Computed values

When ScAg$_2$Si$_2$ (#139) is calculated with PBEsol+U+SOC, the DOS near E$_F$ (about ±0.2 eV) is 0.267 states/eV per atom.
When Heusler ZrRu$_2$Sn (+1% biaxial strain in the (001) plane, other dimensions held) is calculated with DFT (r2SCAN) (remark: without LO-TO splitting), the maximum zone-center phonon frequency (no LO-TO splitting) is 210 1/cm.
When LaNbS$_4$ (#13) is calculated with DFT-PBEsol, the volume is 22.7 Å^3/atom.
We ran DFT (LDA) on Rb$_2$TeBr$_6$ (#87) and found that its E$_{form}$ is -1.39 eV atom⁻¹.
When ordered AlSb$_{0.75}$As$_{0.25}$ (#166) is calculated with DFT-PBEsol, the wavenumber of the lowest-lying optical phonon at the Brillouin zone centre (negative if imaginary) is 60.57 1/cm.
We ran DFT (r2SCAN) on CsNaPH (#156) and found that its volume is 27.6 Å^3/atom.
We ran TASK on Au$_2$N$_2$C$_2$SO (#6) and found that its calculated band gap is 2.61 eV.
We ran PET-OMat-S (machine-learned potential) on ordered BaS$_{0.5}$Se$_{0.5}$ (#166) and found that its average lattice thermal conductivity at 300 K is 3.462 W m⁻¹ K⁻¹, its κ$_L$ (⊥ c, 300 K) is 3.253 W m⁻¹ K⁻¹, its lattice thermal conductivity κ$_L$ along c at 300 K is 3.880 W m⁻¹ K⁻¹ and its mean κ$_{lat}$ of the monoisotopic crystal at T = 300 K is 3.491 W m⁻¹ K⁻¹.
We ran DFT-PBEsol on InGa$_3$BP$_5$ (#160) and found that its volume is 19.4 Å^3/atom.
We ran hybrid DFT (HSE06) on Ta3Fe (P4/mmm) and found that its E$_{form}$ is 0.04 eV atom⁻¹.
When LiCdP (R-3m) is calculated with DFT-PBEsol, the C$_{33}$ is 88.69 GPa, the C$_{44}$ is 28.19 GPa, the Poisson's ratio from the Hill-averaged bulk and shear moduli is 0.238, the aggregate compressional wave velocity V$_P$ is 4.713 km/s, the shear sound speed (polycrystalline) is 2.763 km/s and the Θ$_D$ (elastic) is 344.1 K.
We ran vdW-DF-cx on SiC (#44) (at 4 GPa) and found that its volume is 11.3 Å^3/atom. Experiment gives SiC (24-layer polytype, R3m) at ambient pressure a volume of 10.37 Å³/atom (diffraction).
We ran AK13 on SbGa$_3$Se$_4$S$_2$ (#8) and found that its electron effective mass m* is 0.56 m_e.
When Cs$_2$O$_8$IBr (#119) (+0.5% biaxial strain in the (001) plane) is calculated with PET-OMat-S+D3(BJ) (machine-learned potential), the energy difference ΔE with respect to the unstrained lattice is 0.100 meV per atom and the ⟨σ$_∥$⟩ (tension positive) is 0.145 GPa.
When B$_2$NP (#31) (-2.25% uniaxial strain along [010]) is calculated with r²SCAN0, the calculated band gap is 2.24 eV.
We ran DFT (r2SCAN) on wurtzite ZnSe (+1% uniaxial strain along [1-100]) and found that its average transverse strain is -0.281 %.